* Nb2FeIr3 (No. 65): r2SCAN mean atomic volume 14.9 Å³/atom
* B6P3AsSb2 (No. 156): MACE-MPA-0 (machine-learned potential) mean atomic volume 14.3 Å³/atom
* Yb3PbC (Pm-3m): PBEsol (remark: doubtful: two programs disagree under PBEsol) mean atomic volume 23.3 Å³/atom
* HfSnO4 (No. 31), uniaxial strain ε = +2% along [001]: r2SCAN mean atomic volume 12.3 Å³/atom
* L12 Ni3Ge (No. 221), under 9 GPa: PET-OMat-S (machine-learned potential) mean atomic volume 10.9 Å³/atom
* MoPt5 (No. 123): PET-OMat-S (machine-learned potential) mean atomic volume 15.5 Å³/atom
* NbCoSe2 (P-4m2), +1.2% biaxial strain in the (001) plane: rVV10 mean atomic volume 21.9 Å³/atom
* Sc2Mn2CSi2 (No. 12), NSP calculation: r2SCAN mean atomic volume 13.9 Å³/atom
* Ag2MgSnSe2Te2 (No. 5): PET-OMat-S (machine-learned potential) mean atomic volume 31.2 Å³/atom
* ordered GaTe0.5Se0.5 (No. 46), -1.5% biaxial strain parallel to (001): HSE06 mean atomic volume 25.9 Å³/atom
* ZnTi2Te4 (No. 12): PET-OMat-S (machine-learned potential) mean atomic volume 25.2 Å³/atom
* Sc2Se2Te (No. 71), +0.5% biaxial strain parallel to (001): PET-OMat-S (machine-learned potential) mean atomic volume 27.4 Å³/atom
* TaNb2MoW12 (No. 69), under 16 GPa: HSE06 mean atomic volume 15.3 Å³/atom
* Zr2IrCo (No. 166): HSE06 mean atomic volume 17.4 Å³/atom
* Zr3V2C3N2 (No. 139): HSE06 mean atomic volume 11.0 Å³/atom
* V2CrB6 (P6/mmm): TM mean atomic volume 7.7 Å³/atom
* TiCo6Al6 (No. 71): PBEsol mean atomic volume 12.5 Å³/atom
* chlorine (No. 14): rev-vdW-DF2 mean atomic volume 26.5 Å³/atom [experimental value: Cl (Cmce): volume = 28.86 Å³/atom (113 K, diffraction)]
* Ba3NbFe2S9 (No. 164), under 0.5 GPa: r2SCAN mean atomic volume 22.1 Å³/atom
* TiPdNi4 (No. 216), uniaxial strain ε = -1.2% along [001]: EAM (force field) mean atomic volume 12.7 Å³/atom
* Fe4CoNi15 (No. 123): r2SCAN mean atomic volume 10.8 Å³/atom
* ordered In0.2Ga0.8N (No. 8), under 3 GPa: PBEsol mean atomic volume 11.9 Å³/atom
* NbPd2 (Immm), at 3 GPa: r2SCAN mean atomic volume 15.4 Å³/atom
* CoSn4 (No. 125), +1% biaxial strain parallel to (001): AM05 mean atomic volume 21.9 Å³/atom
* UIr3B2 (No. 191), uniaxial strain ε = +1.5% along [0001]: OFR2 mean atomic volume 13.5 Å³/atom [experimental value: unstrained UIr3B2 (P6/mmm): volume = 13.24 Å³/atom (diffraction)]
* SrNb2O6 (P-31m): HSE06 mean atomic volume 14.4 Å³/atom [experimental value: SrNb2O6 (P21/c): volume = 13.18 Å³/atom (diffraction)]
* WAlSe4 (No. 65): r2SCAN mean atomic volume 22.5 Å³/atom
* Ce2S2Cl5 (No. 65): PBEsol mean atomic volume 33.6 Å³/atom
* HfS2 (Pca21): OFR2 mean atomic volume 19.2 Å³/atom
* Ba3Y2MoO9 (No. 164): HSE06 mean atomic volume 15.4 Å³/atom
* TaRh2Al (P4/mmm), -3% uniaxial strain along [110]: HSE06 mean atomic volume 14.1 Å³/atom
* In4SnSe8 (No. 160): PET-MAD-S 1.6 (machine-learned potential) mean atomic volume 27.3 Å³/atom